| Crystal | Space group | Case | Functional | Remark | Result | experiment |
|---|---|---|---|---|---|---|
| Cd4Ni2O7 | Cmce, orthorhombic | - | PBE+U | - | cell parameter a 12.23 angstrom; lattice parameter b 5.412 angstrom; cell length c 9.763 angstrom | - |
| hafnium(IV) silicate | I-4m2, tetragonal | under biaxial strain of -0.75% in the (001) plane | LDA | - | cell parameter a 3.654 angstrom; cell length c 9.811 angstrom; ρ_calc 6.859 g/cm3; mean NN distance 1.814 angstrom; minimum distance from Si to its nearest neighbors 1.741 angstrom; longest center-to-vertex distance in the Si coordination polyhedron 1.851 angstrom | unstrained HfSiO4 (hafnon, I41/amd): density = 6.97 g/cm³ (calculated from X-ray cell, synthetic) |
| arsenolamprite (arsenic) | - | P = 2 GPa | PBE+D3(BJ) | - | cell parameter a 3.738 angstrom; lattice parameter b 10.64 angstrom; cell length c 4.158 angstrom; ρ_calc 6.021 g/cm3; mean NN distance 2.482 angstrom; avg. NN distance at the As site (3 neighbors) 2.497 angstrom | As (arsenolamprite, Cmce) at ambient pressure: density = 5.577 g/cm³ (calculated from X-ray cell); As (orthorhombic black-phosphorus type, Cmce): a = 3.64, b = 11.09, c = 4.46 Å (X-ray diffraction, on the paper's own axes) |
| sodium lutetium sulfide | R-3m, rhombohedral | - | r2SCAN | - | cell parameter a 3.888 angstrom; cell length c 19.78 angstrom; ρ_calc 5.042 g/cm3; mean NN distance 2.740 angstrom; minimum distance from Na to its nearest neighbors 2.884 angstrom; longest center-to-vertex distance in the Na coordination polyhedron 2.884 angstrom | a = 3.891 Å (X-ray diffraction) |
| Sb4STe5 | Pm, monoclinic | uniaxial strain ε = -3% along [001] | PBE+D3(BJ) | - | cell parameter a 7.317 angstrom; lattice parameter b 4.258 angstrom; cell length c 9.866 angstrom; ρ_calc 6.422 g/cm3; mean NN distance 2.909 angstrom; minimum distance from Te to its nearest neighbors 2.971 angstrom | - |
| PbIn2ZrO6 | R32, rhombohedral | - | r2SCAN | - | cell parameter a 5.794 angstrom; cell length c 14.02 angstrom; ρ_calc 7.629 g/cm3; mean NN distance 2.090 angstrom | - |
| ZrSn2PtS8 | C2/m, monoclinic | - | r2SCAN | - | cell parameter a 12.51 angstrom; lattice parameter b 7.392 angstrom; cell length c 7.130 angstrom; ρ_calc 4.716 g/cm3; mean NN distance 2.474 angstrom; ∠(a, c) of the conventional cell 123.5 ° | - |
| Y2MnCoO6 | P-6m2, hexagonal | - | PBEsol | not the ground state | cell parameter a 3.507 angstrom; cell length c 11.28 angstrom; ρ_calc 5.362 g/cm3; mean NN distance 1.955 angstrom | - |
| indium triphosphide | R-3m, rhombohedral | - | r2SCAN | - | cell parameter a 7.478 angstrom; cell length c 10.11 angstrom; ρ_calc 4.230 g/cm3; mean NN distance 2.312 angstrom | a = 7.449, c = 9.885 Å |
| chromic fluoride | R-3c, rhombohedral | in the ferromagnetic phase | PBEsol | - | cell parameter a 4.903 angstrom; cell length c 13.24 angstrom; ρ_calc 3.940 g/cm3; mean NN distance 1.909 angstrom | CrF3 (rhombohedral, R-3c): density = 3.78 g/cm³ (specific gravity); CrF3 (trigonal, R-3c): a = 4.98, c = 13.22 Å |
| FePtPdNi | P2/m | - | PBEsol | - | cell parameter a 4.510 angstrom; lattice parameter b 2.687 angstrom; cell length c 4.525 angstrom; ρ_calc 13.19 g/cm3; mean NN distance 2.625 angstrom; ∠(a, c) of the conventional cell 107.2 ° | - |
| KCa2V3O10 | P4/mmm, tetragonal | - | PBE+U | - | cell parameter a 3.731 angstrom; cell length c 14.55 angstrom | - |
| PbZrO3 | Amm2 | +0.5% biaxial strain in the (010) plane | PBEsol | - | cell parameter a 4.138 angstrom; lattice parameter b 5.840 angstrom; cell length c 6.025 angstrom; ρ_calc 7.900 g/cm3; mean NN distance 2.099 angstrom; minimum distance from O to its nearest neighbors 2.016 angstrom | PbZrO3 (Amm2): a = 4.134, b = 5.89, c = 5.897 Å (diffraction, on the paper's own axes); unstrained PbZrO3 (Pbam): density = 8.3 g/cm³ |
| hafnium(IV) telluride | P-3m1, trigonal | - | PBE+D3(BJ) | - | cell parameter a 3.882 angstrom; cell length c 6.560 angstrom; ρ_calc 8.411 g/cm3; mean NN distance 2.870 angstrom | a = 3.949, c = 6.651 Å (octahedral, metal-rich sample) |
| Bi2TeSe | P3m1, trigonal | uniaxial strain ε = -3% along [1-100] | PBE+D3(BJ) | - | cell parameter a 4.237 angstrom; cell length c 23.44 angstrom; ρ_calc 8.378 g/cm3; mean NN distance 2.998 angstrom; minimum distance from Bi to its nearest neighbors 2.874 angstrom; longest center-to-vertex distance in the Bi coordination polyhedron 3.373 angstrom | - |
| BaY2Zr | P-6m2, hexagonal | uniaxial strain ε = -1% along [1-100] | PBEsol | - | cell parameter a 3.508 angstrom; cell length c 11.81 angstrom; ρ_calc 5.319 g/cm3; mean NN distance 3.320 angstrom; minimum distance from Ba to its nearest neighbors 3.508 angstrom; longest center-to-vertex distance in the Ba coordination polyhedron 3.930 angstrom | - |
| FeNiBi2 | Cmmm, orthorhombic | uniaxial strain ε = -1.2% along [100] | PBEsol | - | cell parameter a 5.329 angstrom; lattice parameter b 9.832 angstrom; cell length c 8.925 angstrom; ρ_calc 11.35 g/cm3; mean NN distance 2.682 angstrom; minimum distance from Ni to its nearest neighbors 2.664 angstrom | - |
| Ni7Al2Ge2 | P-6m2, hexagonal | under biaxial strain of -0.75% in the (0001) plane | PBEsol | - | cell parameter a 3.906 angstrom; cell length c 9.834 angstrom; ρ_calc 7.796 g/cm3; mean NN distance 2.343 angstrom; minimum distance from Ni to its nearest neighbors 2.255 angstrom; longest center-to-vertex distance in the Ni coordination polyhedron 2.639 angstrom | - |
| WMo | Cmmm, orthorhombic | under biaxial strain of -3% in the (100) plane | PBE | - | cell parameter a 3.250 angstrom; lattice parameter b 4.351 angstrom; cell length c 13.06 angstrom; ρ_calc 15.09 g/cm3; mean NN distance 2.709 angstrom; minimum distance from Mo to its nearest neighbors 2.703 angstrom | - |
| BaPd2PAs | P4/mmm, tetragonal | under biaxial strain of +2% in the (001) plane | PBEsol | - | cell parameter a 4.350 angstrom; ρ_calc 7.151 g/cm3; mean NN distance 2.668 angstrom; minimum distance from As to its nearest neighbors 2.549 angstrom; longest center-to-vertex distance in the As coordination polyhedron 2.659 angstrom; out-of-plane strain normal to (001) -2.083 % | - |
| Gd5NiBi3 | P6_3/mcm, hexagonal | - | PBE+U | - | cell parameter a 9.402 angstrom; cell length c 6.566 angstrom | - |
| four-layer hexagonal barium ruthenium trioxide | - | - | PBEsol | - | cell parameter a 5.703 angstrom; cell length c 9.455 angstrom; ρ_calc 7.143 g/cm3; mean NN distance 2.159 angstrom; minimum distance from O to its nearest neighbors 1.982 angstrom; longest center-to-vertex distance in the O coordination polyhedron 1.991 angstrom | a = 5.729, c = 9.5 Å (4H) |
| Pr3CoNi | Pnnm, orthorhombic | - | PBE | - | cell parameter a 10.02 angstrom; lattice parameter b 12.81 angstrom; cell length c 3.922 angstrom | - |
| HfZrCrN3 | P3m1, trigonal | uniaxial strain ε = +0.75% along [1-100] | PBEsol | - | cell parameter a 3.167 angstrom; cell length c 7.288 angstrom; ρ_calc 9.583 g/cm3; mean NN distance 2.156 angstrom; minimum distance from Hf to its nearest neighbors 2.189 angstrom; longest center-to-vertex distance in the Hf coordination polyhedron 2.242 angstrom | - |